Computed values

Compound & Symmetry & System & Theory & Atomic volume [Å³ per atom] & experiment \\
\hline
tetragonal PbTiO3 & P4mm & at 8 GPa & DFT-PBEsol & 11.7 & PbTiO3 (P4mm) at ambient pressure: volume = 12.63 Å³/atom (diffraction) \\
GaAlNAs & P3m1 & - & PET-OMat-S (machine-learned potential) & 16.5 & - \\